Crystal	Symmetry	System	Functional	Bulk elastic modulus [GPa]	observed
AuCuSn8	C222, no. 21	-	SevenNet-0 (machine-learned potential)	48	-
ScTaC2	R-3m	-	PET-OMAD-S (machine-learned potential)	225	-
HfO2 (hafnium oxide)	Pa-3, no. 205	-	MACE-MPA-0 (machine-learned potential)	238	HfO2 (PbCl2 type, Pnma): bulk modulus = 340 GPa
ZrSiO4 (zirconium silicate)	Cmmm, no. 65	-	SevenNet-l3i5 (machine-learned potential)	247	ZrSiO4 (zircon, tetragonal, I41/amd): bulk modulus = 227 GPa (single crystal, high-pressure single-crystal XRD)
NaCl-type tin monosulfide	-	-	PBE	55	SnS (gamma): bulk modulus = 86 GPa
InAuSb2	P3m1	-	PBE	42	-
3C-germanium carbide	-	-	PBEsol	186	-
CdZn4S3Se2	R3m	-	PET-MAD-S 1.6 (machine-learned potential)	65	-
RbTaF3	Pm-3m	on the lattice of RbVF3	MACE-MPA-0 (machine-learned potential)	46	-
tetragonal SrCuO2	-	-	MACE-MPA-0 (machine-learned potential)	109	-
In3PAs2	Imm2	-	PBE	52	-
MnFePt6	P4/mmm	-	PET-OMat-S (machine-learned potential)	196	-
La4LiGaO8	C2/m, no. 12	-	SevenNet-0+D3(BJ) (machine-learned potential)	111	-
ordered Ge0.25Si0.75O2	C2, no. 5	-	rigid-ion Morse (force field)	9	-
Cd5S2Se2Te	I-4m2, no. 119	-	Stillinger-Weber (force field)	53	-
CoSn	Pm-3m	-	r2SCAN	135	-
ordered Ta0.5Nb0.5As	Pm, no. 6	-	PET-OMAD-S (machine-learned potential)	152	-
SnGe2SiO8	C2/m	-	rigid-ion Morse (force field)	267	-
rocksalt mercury sulfide	-	constrained to the CdS lattice	MACE-MPA-0 (machine-learned potential)	85	unstrained HgS (cinnabar): bulk modulus = 19.4 GPa (isothermal, powder XRD)
ThIr2	Fd-3m, no. 227	-	r2SCAN	217	-
Pt2Cu3	R-3m, no. 166	-	MEAM (force field)	190	-
Mg6BSi2	P-62m	-	PBE	62	-
CoNiSn2	Pmma	-	SevenNet-0 (machine-learned potential)	119	-
ordered Mg0.75Zn0.25Se	Cmmm, no. 65	-	SevenNet-0 (machine-learned potential)	68	-